DFT results

We ran DFT (LDA) on Ta3Ti2WN6 [P3] and found that its cell volume per atom is 10.6 Å3/atom.
We ran PET-MAD-S 1.6 (machine-learned potential) on Zn2SnGeO6 [C2/m] (+1% uniaxial strain along [001]) and found that its cell volume per atom is 11.4 Å3/atom.
We ran DFT (PBE) on TiIn [R-3m] and found that its cell volume per atom is 20.1 Å3/atom.
We ran DFT (PBEsol) on B2 AlNi and found that its cell volume per atom is 11.7 Å3/atom. When it is measured, the volume is 11.96 Å³/atom (diffraction).
When NaLiBa2As2 [P-62m] is calculated with PBE+D3(BJ), the cell volume per atom is 28.2 Å3/atom.
When wurtzite CdSe [P63mc] is calculated with PW91, the cell volume per atom is 29.3 Å3/atom. In experiments on it, the volume is 28.05 Å³/atom (diffraction).
When MnHfO3 [R3c] (+0.75% biaxial strain in the (0001) plane) is calculated with DFT (PBE), the cell volume per atom is 12.2 Å3/atom.
When GeSi9 [I-4] (-0.8% biaxial strain in the (001) plane) is calculated with DFT (PBEsol), the cell volume per atom is 20.1 Å3/atom.